DFT results

[DFT-PBEsol] Sn2Pb2S3Se (No. 47): volume = 25.4 Å³/atom
[Stillinger-Weber (force field)] Zn4Hg2Se4TeS (Cm): volume = 24.8 Å³/atom
[DFT-HSE06] Sc2SbBi (No. 194), at p = 1.5 GPa: volume = 25.8 Å³/atom
[DFT-PBEsol] CaGa2B2O7 (No. 155), at p = 2 GPa: volume = 13.5 Å³/atom
[DFT-HSE06] Cd4MgZnSe5Te (No. 8), (001) plane strained biaxially by -2%: volume = 28.1 Å³/atom
[DFT-PBEsol] FeNi4 (No. 71), (100) plane strained biaxially by +1.5%: volume = 10.8 Å³/atom
[SevenNet-0 (machine-learned potential)] MgY2F8 (No. 12): volume = 13.4 Å³/atom
[PET-MAD-S 1.6 (machine-learned potential)] RbGaF3 (No. 2): volume = 19.0 Å³/atom
[MS-PBEl] Au3In (No. 25): volume = 18.3 Å³/atom; vs expt.: Au3In (Pmmn): volume 17.98 Å³/atom (diffraction)
[DFT (LDA)] 1T-palladium ditelluride: volume = 23.4 Å³/atom; vs expt.: volume 23.90 Å³/atom (113 K, diffraction)
[SevenNet-l3i5+D3(BJ) (machine-learned potential)] Ca2Al2Se5 (No. 164): volume = 25.5 Å³/atom
[DFT-r2SCAN] scheelite-type barium tungsten oxide (No. 88): volume = 16.8 Å³/atom
[r2SCAN+D3(BJ)] SrMg4Sc (No. 216), uniaxial strain ε = +2.4% along [110]: volume = 26.7 Å³/atom
[EAM (force field)] Pt2Fe7 (No. 162): volume = 11.9 Å³/atom
[DFT-PBEsol] Ag3GeS4 (No. 121): volume = 21.6 Å³/atom
[DFT-PBEsol] Ti2Se3 (No. 167), (0001) plane strained biaxially by +1%: volume = 20.0 Å³/atom